Measurements on AlN (F-43m) find a highest zone-centre phonon of 646 cm⁻¹ (film, infrared spectroscopic ellipsometry). With PBEsol, we obtain for wurtzite AlN [P63mc] (+2.4% biaxial strain in the (11-20) plane, other dimensions held) (remark: without LO-TO splitting) a highest zone-center phonon frequency of 677 cm-1.

Calculations on rock-salt SnSb [Fm-3m] with PBEsol (remark: without LO-TO splitting) yield a highest zone-center phonon frequency of 86 cm-1.

With PBEsol, we obtain for Ti2SrBaO6 [P4/mmm] (-1.2% (100) biaxial strain) (remark: without LO-TO splitting) a highest zone-center phonon frequency of 756 cm-1.

In the lab, CaF2 (Fm-3m) shows a highest zone-centre phonon of 320 cm⁻¹ (fluorite, Raman spectroscopy). With rSCAN, we obtain for cubic CaF2 (remark: doubtful; without LO-TO splitting) a highest zone-center phonon frequency of 335 cm-1.